{"compound": "LuScIn4S8", "space_group": "C2/m", "system": "-1% biaxial strain in the (010) plane", "method": "DFT-HSE06", "calculated energy band gap [eV]": 0.0}
{"compound": "Ag1 As1 Si1", "space_group": "R3m, No. 160", "method": "r2SCAN+D4", "heat of formation [eV/atom]": 0.1}
{"compound": "ordered In0.8Al0.2Sb", "space_group": "I-4, No. 82", "method": "DFT-r2SCAN", "cell length a [Å]": 10.23, "c lattice constant [Å]": 6.477, "ρ_calc [g/cm3]": 5.359, "average nearest-neighbor distance [Å]": 2.756, "average distance from Sb to its 4 nearest neighbors [Å]": 2.805}
{"compound": "ordered Zr0.5Ti0.5N", "space_group": "C2/m, No. 12", "method": "DFT-HSE06", "average DOS within approximately ±0.4 eV of the Fermi level [states/eV per atom]": 0.318, "maximum phonon frequency at Γ (simulation cell) [cm⁻¹]": 539.1}
{"compound": "ordered Si0.5Ge0.5", "space_group": "P-6m2, No. 187", "system": "+3.6% shear strain between [0001] and [11-20]", "method": "Tersoff (force field)", "lowest optical phonon frequency at Γ (imaginary shown as negative) [cm⁻¹]": 83.65}
{"compound": "Fe4 Ir1", "space_group": "I4/m, No. 87", "method": "SevenNet-0 (machine-learned potential)", "stiffness matrix element C44 [GPa]": 110.0, "Poisson's ratio (Voigt–Reuss–Hill average)": 0.368, "longitudinal acoustic velocity (polycrystalline average) [km/s]": 4.468, "speed of sound (shear waves, polycrystal) [km/s]": 2.042, "Debye temperature derived from elastic moduli [K]": 300.1}
{"compound": "Au1 Ga1 Mg4", "space_group": "I422, No. 97", "method": "DFT-r2SCAN", "lowest optical phonon frequency at Γ (imaginary shown as negative) [cm⁻¹]": 94.07}
{"compound": "Bi2H2ClI3", "space_group": "P3m1", "method": "r2SCAN+D3(BJ)", "lowest optical phonon frequency at Γ (imaginary shown as negative) [cm⁻¹]": -149.2}
{"compound": "Cd1 Mg4 Se6 Zn1", "space_group": "C2/m, No. 12", "method": "WC", "hole effective mass (harmonic mean over directions) [mₑ]": 0.693}
{"compound": "CsAcSeTe", "space_group": "R3m", "method": "optB88-vdW", "average volume per atom [Å³/atom]": 42}
{"compound": "Fe1 Sb1 V1", "space_group": "P6_3/mmc, No. 194", "method": "DFT-PBEsol", "remark": "doubtful", "magnetic moment per atom [Bohr magnetons per atom]": 0.2}
{"compound": "ordered AlP0.5As0.25Sb0.25", "space_group": "I-4, No. 82", "method": "DFT-r2SCAN", "remark": "doubtful", "electron effective mass m* [mₑ]": 0.28}
{"compound": "MgBeCd4Se2Te4", "space_group": "C2", "method": "BEEF-vdW", "calculated min. direct gap [eV]": 0.848}
{"compound": "Co1 I1 O6 Sr1", "space_group": "P312, No. 149", "method": "PBEsol+U", "average volume per atom [Å³/atom]": 13}
{"compound": "Al1 Br4 Cu1", "space_group": "I-4, No. 82", "method": "DFT-PBEsol", "remark": "without LO-TO splitting", "highest-frequency Γ mode without LO–TO splitting [cm⁻¹]": 379}
{"compound": "triclinic CaGe2O5", "system": "+1% biaxial strain in the (100) plane", "method": "DFT-PBEsol", "calculated energy band gap [eV]": 2.5}
{"compound": "Br1 Te1 Tl3", "space_group": "C2/m, No. 12", "system": "-1.5% biaxial strain in the (100) plane", "method": "DFT-HSE06", "remark": "without LO-TO splitting", "highest-frequency Γ mode without LO–TO splitting [cm⁻¹]": 102}
{"compound": "Se2 Sn1 Sr1", "space_group": "R-3m, No. 166", "method": "DFT-PBEsol", "heat of formation [eV/atom]": -1.2}
{"compound": "ordered Cd0.6Hg0.4S0.6Se0.4", "space_group": "R3m, No. 160", "method": "PBEsol+SOC", "calculated energy band gap [eV]": 0.0}
{"compound": "Hf3 S3 Se2 Te1", "space_group": "R3, No. 146", "method": "rVV10", "hole effective mass (harmonic mean over directions) [mₑ]": 0.266, "Hill-averaged shear modulus GH [GPa]": 21.98, "VRH Young's modulus [GPa]": 54.41, "stiffness matrix element C11 [GPa]": 114.4, "stiffness matrix element C12 [GPa]": 23.97}
{"compound": "Cs2 I6 K1 La1", "space_group": "R3, No. 146", "method": "DFT-PBEsol", "stiffness matrix element C33 [GPa]": 6.92, "stiffness matrix element C44 [GPa]": 3.68, "Poisson's ratio (Voigt–Reuss–Hill average)": 0.367, "longitudinal acoustic velocity (polycrystalline average) [km/s]": 1.740, "speed of sound (shear waves, polycrystal) [km/s]": 0.796, "Debye temperature derived from elastic moduli [K]": 71.95}
{"compound": "stannite-type Cu2ZnSnSe4", "method": "PET-OMAD-S (machine-learned potential)", "remark": "without LO-TO splitting", "highest-frequency Γ mode without LO–TO splitting [cm⁻¹]": 222, "experiment": "Cu2ZnSnSe4 (I-4): highest zone-centre phonon 236 cm⁻¹ (powder, Raman)"}
{"compound": "PtSn2", "space_group": "I4/mcm", "method": "DFT-PBEsol", "average DOS within approximately ±0.2 eV of the Fermi level [states/eV per atom]": 0.475, "direction-averaged ωp [eV]": 5.139, "Drude plasma frequency for light polarized in the basal plane [eV]": 5.388, "free-carrier plasma energy in the c direction [eV]": 4.601, "product of resistivity and electron mean free path, averaged over directions [10⁻¹⁶ Ω m²]": 13.18, "basal-plane resistivity scaling figure of merit (ρ0λ) [10⁻¹⁶ Ω m²]": 11.84}
{"compound": "beta-cristobalite-type GeO2", "space_group": "I-42d, No. 122", "system": "+2% biaxial strain in the (001) plane", "method": "DFT-PBEsol", "lowest optical phonon frequency at Γ (imaginary shown as negative) [cm⁻¹]": 144.9, "lattice thermal conductivity (κxx + κyy + κzz)/3 at 300 K [W/(m·K)]": 9.546, "300 K lattice thermal conductivity (LTC) transverse to the c axis [W/(m·K)]": 11.04, "κph ∥ c at 300 K [W/(m·K)]": 6.566, "isotropic average of the lattice thermal conductivity tensor at 300 K in the absence of isotopic disorder [W/(m·K)]": 9.667, "experiment": "GeO2 (P42/mnm): thermal conductivity 52.9 W/(m K) (film, 1100 nm, along c, 300 K, time-domain thermoreflectance)"}
{"compound": "Ba1 Hg1 Se2", "space_group": "Amm2, No. 38", "system": "-1% uniaxial strain along [100]", "method": "DFT-r2SCAN", "remark": "without LO-TO splitting", "highest-frequency Γ mode without LO–TO splitting [cm⁻¹]": 236}
{"compound": "Ga1 N5 Y4", "space_group": "Immm, No. 71", "method": "DFT-PBEsol", "speed of sound (shear waves, polycrystal) [km/s]": 3.722, "Debye temperature derived from elastic moduli [K]": 519.3}
{"compound": "Ba2 Cu1 F1 O2", "space_group": "R-3m, No. 166", "system": "+1% biaxial strain in the (0001) plane", "method": "r2SCAN+D3(BJ)-ATM", "static k value": 11}
{"compound": "Al1 Cd2 K1 S4", "space_group": "I-42m, No. 121", "method": "DFT-PBEsol", "static k value": 10}
{"compound": "Al3 Cu2 Ti3", "space_group": "P3m1, No. 156", "method": "DFT-PBEsol", "average DOS within approximately ±0.2 eV of the Fermi level [states/eV per atom]": 0.711, "spin polarization around the Fermi energy [%]": -13.07, "Hill-averaged shear modulus GH [GPa]": 51.43, "VRH Young's modulus [GPa]": 133.5, "stiffness matrix element C11 [GPa]": 180.3, "stiffness matrix element C12 [GPa]": 89.99}
{"compound": "Ga4NAs2Sb", "space_group": "I-42m", "system": "at 1 GPa", "method": "B1WC", "calculated min. direct gap [eV]": 1.296}
{"compound": "Ge2 O6 Zr1", "space_group": "P-31m, No. 162", "method": "DFT-PBEsol", "stiffness matrix element C33 [GPa]": 307.8, "stiffness matrix element C44 [GPa]": 143.6, "Poisson's ratio (Voigt–Reuss–Hill average)": 0.277, "longitudinal acoustic velocity (polycrystalline average) [km/s]": 8.073, "speed of sound (shear waves, polycrystal) [km/s]": 4.486, "Debye temperature derived from elastic moduli [K]": 679.9}
{"compound": "La1 Li2 Na1 P2", "space_group": "P-3m1, No. 164", "method": "GW (G0W0@PBE)", "calculated energy band gap [eV]": 1.1}